DFT results

SnSi7Ge8 (Cm), -1.2% biaxial strain in the (100) plane
functional: PBE
mean atomic volume: 22 Å3/atom

tetragonal WCaBa₂S₆ (I4/m), biaxial ε_∥ = -3%, (001) plane
functional: PET-MAD-S 1.6 (machine-learned potential)
mean atomic volume: 24 Å3/atom

tetragonal PbO
functional: r2SCAN+D3(BJ)
mean atomic volume: 20 Å3/atom
lab value: volume = 19.84 Å³/atom (diffraction)

rhombohedral Tl₂PrLi (R-3m), biaxial ε_∥ = -3.6%, (10-10) plane
functional: MACE-MPA-0 (machine-learned potential)
mean atomic volume: 26 Å3/atom

orthorhombic Be₄SnSSe₄ (Imm2)
functional: PET-MAD-S 1.6 (machine-learned potential)
mean atomic volume: 20 Å3/atom

Zn4S3Te (Cm)
functional: PBE
mean atomic volume: 23 Å3/atom

monoclinic V₃TiO₈ (P2/m), at p = 15 GPa
functional: PET-OMat-S (machine-learned potential)
mean atomic volume: 10 Å3/atom

ferroelectric TaLiO₃ (R3c), +1.5% uniaxial strain parallel to [11-20]
functional: r2SCAN
mean atomic volume: 11 Å3/atom
lab value: unstrained TaLiO3 (R3c): volume = 10.56 Å³/atom (diffraction)

tetragonal TaTiGaO₆ (P4₂nm), at p = 5 GPa
functional: PBE
mean atomic volume: 11 Å3/atom

Sr2TiNbO6 (P4/mmm)
functional: PBEsol
mean atomic volume: 12 Å3/atom

monoclinic NiPt₇Ge₄Si₄ (Pm), biaxial ε_∥ = +1.5%, (001) plane
functional: PBE
mean atomic volume: 16 Å3/atom

tetragonal NiCoFe₂ (P4/mmm), at p = 7.5 GPa
functional: MEAM (force field)
remark: doubtful: it relaxed to a cell whose proportions differ from the given one's by over 8%
mean atomic volume: 11 Å3/atom

Y6ScInN8 (P2/m), +0.5% biaxial strain in the (001) plane
functional: PBE
mean atomic volume: 14 Å3/atom

monoclinic NiCo₃RuSi₁₀ (Cm), at p = 12 GPa
functional: PBEsol
mean atomic volume: 12 Å3/atom

cubic Sn₃ScSi₄ (Pm-3m), biaxial ε_∥ = +0.75%, (001) plane
functional: PBEsol
mean atomic volume: 22 Å3/atom

rhombohedral InSbSe₂Te (R3m)
functional: LDA
mean atomic volume: 26 Å3/atom

orthorhombic WGe₂SiO₈ (Immm)
functional: PBE
mean atomic volume: 10 Å3/atom

orthorhombic MnRb₂Ge₂O₆ (C222₁)
functional: PBE+U
mean atomic volume: 18 Å3/atom

tetragonal MoWO₆ (P4/nmm), at p = 10 GPa
functional: PBE
mean atomic volume: 14 Å3/atom

PtTa4C4Sn (P3m1), at 1.5 GPa
functional: PET-MAD-S 1.6 (machine-learned potential)
mean atomic volume: 16 Å3/atom

orthorhombic NbTaP₂ (Pmm2), biaxial ε_∥ = -1%, (001) plane
functional: PET-OMAD-S (machine-learned potential)
mean atomic volume: 15 Å3/atom

tetragonal Al₂NiRu (P4/mmm), biaxial ε_∥ = -1.6%, (001) plane
functional: PBEsol
mean atomic volume: 12 Å3/atom

monoclinic NiCo₃Fe₂ (Cm)
functional: PBE
mean atomic volume: 11 Å3/atom

rock salt LaTe (Fm-3m)
functional: WC
mean atomic volume: 33 Å3/atom
lab value: volume = 33.32 Å³/atom (diffraction)

B2 TiAu (Pm-3m)
functional: LDA
remark: doubtful
mean atomic volume: 16 Å3/atom
lab value: volume = 17.23 Å³/atom (diffraction)

TiPN3 (Amm2)
functional: PET-OMAD-S (machine-learned potential)
mean atomic volume: 13 Å3/atom

PbZrO3 (P4mm)
functional: PET-OMat-S (machine-learned potential)
mean atomic volume: 15 Å3/atom
lab value: PbZrO3 (Pbam): volume = 14.27 Å³/atom (100 K, diffraction)

monoclinic ZnCd₃Se₄ (Pc)
functional: r2SCAN
mean atomic volume: 27 Å3/atom

rhombohedral NbTaCN (R3m)
functional: PET-OMat-S (machine-learned potential)
mean atomic volume: 11 Å3/atom

orthorhombic Ta₂Se₅ (Cmmm), at p = 1.5 GPa
functional: PBE
mean atomic volume: 28 Å3/atom

rutile HfO2 (P42/mnm)
functional: PBE
mean atomic volume: 13 Å3/atom
lab value: HfO2 (P21/c): volume = 11.53 Å³/atom (diffraction)

tetragonal CaLi₂GeO₄ (I-42m), biaxial ε_∥ = -1%, (001) plane
functional: SevenNet-l3i5 (machine-learned potential)
mean atomic volume: 11 Å3/atom
lab value: unstrained CaLi2GeO4 (I-42m): volume = 10.89 Å³/atom (diffraction)